Calculated properties

C6Br6 (P21/c), on the lattice of C6I6 by r2SCAN+D4+SOC → conduction-band effective mass 0.75 m_e
Ca2TaO3 (Immm), at 16 GPa by revTPSS → density of states N(E) averaged over approximately E_F ± 0.2 eV 0.343 states/eV per atom
Ag2Cs4PAs (Amm2, #38), -1.6% (100) biaxial strain by PET-MAD-S 1.6 (machine-learned potential) → V/N 35.3 A^3/atom
Hf2Ti4NiSb (Pm) by r2SCAN meta-GGA → density of states N(E) averaged over approximately E_F ± 0.2 eV 0.899 states/eV per atom
GaCd2CuTe4 (I-42m, #121) by HSE06 hybrid DFT → computed direct gap E_g,dir 1.345 eV, polycrystalline shear modulus in the Voigt-Reuss-Hill approximation 19.25 GPa, Hill-averaged Young's modulus 50.28 GPa, elastic tensor component C11 56.47 GPa, elastic tensor component C12 32.20 GPa, elastic tensor component C13 36.90 GPa
Fe2CaSi2 (I4/mmm, #139), uniaxial strain ε = -3% along [001] by PET-OMat-S (machine-learned potential) → V/N 15.2 A^3/atom
PtSSe (P3m1), at 6 GPa by r2SCAN+D3(BJ) → density of states N(E) averaged over approximately E_F ± 0.4 eV 0.232 states/eV per atom
V6Ga2C (I4/mmm) by WC (remark: doubtful: the cell's symmetry or starting geometry may have kept it from a lower structure) → density of states N(E) averaged over approximately E_F ± 0.2 eV 0.846 states/eV per atom
FeMn (P6mm, #183) by DFT-LDA (remark: doubtful: it includes the strain energy of another functional's geometry) → formation energy per atom 0.58 eV atom⁻¹
Rb3AsS4 (I-43m) by HSE06 hybrid DFT → conduction-band effective mass 0.50 m_e
RhKF6 (R-3, #148) by DFT (PBEsol) → density of states N(E) averaged over approximately E_F ± 0.2 eV 0.829 states/eV per atom, near-E_F spin polarization -99.98 %, maximum local spin moment 1.161 μ_B
Rh2Mn2Ba2As3P (C2, #5), 4.5 GPa by BEEF-vdW → density of states N(E) averaged over approximately E_F ± 0.2 eV 0.550 states/eV per atom
In2Au3Ag3 (C2, #5), +3% (001) biaxial strain by SOGGA → computed band gap 0.00 eV
In2Au6Ag (C2/m, #12) by DFT (PBEsol) → formation energy per atom -0.14 eV atom⁻¹
NpSb (Fm-3m, #225) by optB88-vdW → V/N 30.5 A^3/atom [experiment: volume = 30.58 Å³/atom (diffraction)]
Ir4CrV3Ti8 (Pm-3m, #221) by DFT (PBEsol) → V/N 14.3 A^3/atom
CoNiCl6 (P-31m) by rev-vdW-DF2 (remark: doubtful: the average over energy may be far from the value at the Fermi level itself, and can even change the other way) → density of states N(E) averaged over approximately E_F ± 0.2 eV 0.488 states/eV per atom
RbBrCl2 (R-3m, #166), -2% (0001) biaxial strain by DFT (PBEsol) → conduction-band effective mass 0.98 m_e
CH6N4O4 (P2_1/c, #14) by PBEsol+D3 (remark: doubtful) → conduction-band effective mass 4.93 m_e
cubic SnSrO3, (111) in-plane biaxial strain of +3%, no out-of-plane cell relaxation by r2SCAN meta-GGA → ΔE vs. the undeformed cell 26.50 meV/atom, direction-averaged in-plane stress σ_ip (positive for tension) 10.24 GPa
Sn2GeSeTe2 (P3m1, #156), -3% (0001) biaxial strain by PET-MAD-S 1.6 (machine-learned potential) → V/N 29.4 A^3/atom
Hg3Mg2CaO6 (C2/m, #12) by HSE06 hybrid DFT (remark: doubtful) → conduction-band effective mass 0.50 m_e
Sc2TiN3 (P-3m1) by v2-sregTM → density of states N(E) averaged over approximately E_F ± 0.2 eV 0.230 states/eV per atom
C5N4 (R3c) by r2SCAN+D3(BJ) → cell parameter a 8.709 Å, c-axis length 11.35 Å, ρ 1.551 g/cc, mean distance to the closest neighbouring atom 1.189 Å [experiment: a = 9.062, c = 11.625 Å]